Simulation summary

compound  space group  system  theory  remark  result  lab value
Ag2InAsS4  Aem2  -  DFT-PBEsol  doubtful  mean electron mass 0.46 m_e  -
cubic Bi1 Ti1  P213  at the lattice parameters of ZrBi  DFT-r2SCAN  -  Poisson's ratio (Hill average) 0.342; longitudinal speed of sound in a polycrystal 2.876 km/s; transverse speed of sound in a polycrystal 1.409 km/s; elastic Debye temperature 162.1 K  -
cubic As1 Rh1 Th1  F-43m  at the lattice parameters of ThRhSb  DFT-r2SCAN  -  Poisson's ratio (Hill average) 0.370; longitudinal speed of sound in a polycrystal 3.521 km/s; transverse speed of sound in a polycrystal 1.600 km/s; elastic Debye temperature 183.3 K  -
monoclinic Al4 As3 Ga2 N3  Cm  uniaxial [010] strain of -2%  mBEEF  -  density of states within about 0.4 eV of the Fermi level 0.073 states/eV per atom  -
Hf3Fe4Al  R-3m  -  PBEsol+DMFT  -  calculated band gap 0.00 eV  -
rhombohedral Ba1 Nb1 P2  R-3m  -  HISS  -  calculated band gap 0.00 eV  -
rhombohedral ordered GaTe0.5S0.5  R3m  uniaxial [1-100] strain of -3%  HSE06+D3  doubtful  hole mass (harmonic mean over directions) 0.259 m_e  -
monoclinic Cu1 F4 Pb1  C2/m  -  DFT-PBEsol  -  shear modulus (Hill average) 20.21 GPa; Young's modulus (Hill average) 53.13 GPa; largest spin moment on one atom 0.674 μB; Poisson's ratio (Hill average) 0.314; longitudinal speed of sound in a polycrystal 3.436 km/s; transverse speed of sound in a polycrystal 1.788 km/s  -
tetragonal Al2 Cu1 Ni1 Ru2  P4mm  -  LAK  -  density of states within about 0.4 eV of the Fermi level 0.807 states/eV per atom  -
trigonal Cd3 S1 Te2  P3m1  -  DFT-HSE06  -  energy of formation -0.60 eV/atom  -
monoclinic Ba2 In2 O5  C2/m  -  DFT-PBEsol  -  volume 16.9 Å³/atom  Ba2 In2 O5 (Ima2): volume = 16.97 Å³/atom (diffraction)
tetragonal ordered Cd0.5Mg0.5S  I-42d  -  DFT-HSE06  -  volume 24.0 Å³/atom  -
velikite (Cu2HgSnS4)  -  external pressure of 2 GPa  DFT-PBEsol  -  volume 20.4 Å³/atom  -
HgO  P3221  -  TASK  doubtful  hole mass (harmonic mean over directions) 2.038 m_e  -
monoclinic Cd1 Mg4 S6 Zn1  C2  -  DFT-PBEsol  -  volume 17.6 Å³/atom  -
tetragonal Ir1 Mn3  I4/mmm  +2.4% biaxial strain in (001), no Poisson relaxation  DFT-PBEsol  -  density of states within about 0.2 eV of the Fermi level 1.407 states/eV per atom; spin polarisation near the Fermi level 7.41 %; largest spin moment on one atom 0.976 μB; energy relative to the unstrained cell 25.82 meV/atom; mean in-plane stress, positive in tension 14.40 GPa  unstrained Ir1 Mn3 (phase not stated): ordered moment = 2.6 μB (for Mn)